Simulation summary

Compound & Space group & Case & Theory & Remark & Theoretical energy gap [eV] & experimental value \\
\hline
manganese sulfide MnS$_{2}$ & P$\bar{3}$m1 & - & HSEsol & doubtful: the gap is so narrow that the bands may be crossed or inverted & 0.1 & MnS2 (Pa-3): band gap 2.0 eV (approximate value quoted from Zhou et al.) \\
BaSrLa2N2O2 & R3m & 1 + 1 superlattice & LC-ωPBE & doubtful: differences from other cells or methods may come from unequal k-meshes, smearings or other settings & 7.9 & - \\
BaAuSi & P-6m2 & - & hybrid DFT (HSE06) & - & 0.0 & - \\
barium zinc oxide BaZnO$_{2}$ & R$\bar{3}$m & - & RS-DDH & - & 4.9 & - \\
Ag2 As1 Mg2 P1 & P4/nmm & superlattice period 4 + 4 & hybrid DFT (HSE06) & - & 0.0 & - \\
BaSrO4 & C2/m & 1 + 1 superlattice & BEEF-vdW & doubtful: the cells may differ in a second way, such as a distortion that only some of them made, so their differences needn't come from the stated change & 2.9 & - \\
Ga2VPO8 & P-4 & 2 + 2 superlattice & LDA+U & - & 3.8 & - \\
As1 Ga6 N3 P2 & Pm & - & MS-PBEl & - & 0.0 & - \\
zinc-blende GaBi & F$\bar{4}$3m & - & hybrid DFT (HSE06) & - & 0.0 & - \\
Ni-Sn compound Ni$_{2}$Sn$_{3}$ & P$\bar{3}$m1 & - & BLYP & - & 0.0 & - \\
ScN & P42/mnm & - & evGW@r2SCAN & - & 3.5 & ScN (rock salt, Fm-3m): band gap 1.2 eV (ARPES) \\
ordered Ta$_{0.5}$Nb$_{0.5}$S$_{2}$ & P$\bar{3}$m1 & superlattice period 2 + 2 & HISS & - & 0.0 & - \\
Os-Ru-Al compound OsRuAl$_{4}$ & Pmc2$_{1}$ & superlattice period 1 + 1 & HSE12 & - & 0.0 & - \\
molybdenum ruthenium silicide MoRuSi & P$\bar{6}$m2 & - & hybrid DFT (HSE06) & - & 0.0 & - \\
lanthanum scandium phosphide LaSc$_{3}$P$_{4}$ & Cmmm & - & DFT (r2SCAN) & - & 0.0 & - \\
cerium sulfide CeS$_{2}$ & Fm$\bar{3}$m & - & hybrid DFT (HSE06) & - & 1.7 & - \\
cesium gold sulfide CsAuS$_{2}$ & P4/mbm & - & hybrid DFT (HSE06) & - & 2.1 & - \\
Ti-Cr-Mn compound TiCrMn & I4mm & - & DFT-LDA & - & 0.0 & - \\
ordered Mg$_{0.5}$Hg$_{0.5}$S & I$\bar{4}$2d & - & DD-r2SCANH & - & 2.6 & - \\
Lu$_{2}$SbAs & R$\bar{3}$m, no. 166 & - & hybrid DFT (HSE06) & - & 0.0 & - \\
Ti4Cu3Ni3 & Cmme & 2 + 2 superlattice & hybrid DFT (HSE06) & - & 0.0 & - \\
Ti-Ag compound TiAg$_{3}$ & Pmmn & - & DFT (r2SCAN) & - & 0.0 & - \\
tin antimonide SnSb & Pmma & superlattice period 3 + 3 & hybrid DFT (HSE06) & - & 0.0 & SnSb (phase not stated): band gap 0 eV (a metal, no gap) \\
sphalerite-type CdSe & - & - & BLYP & - & 0.4 & band gap 1.7 eV (sphalerite, 300 K, direct) \\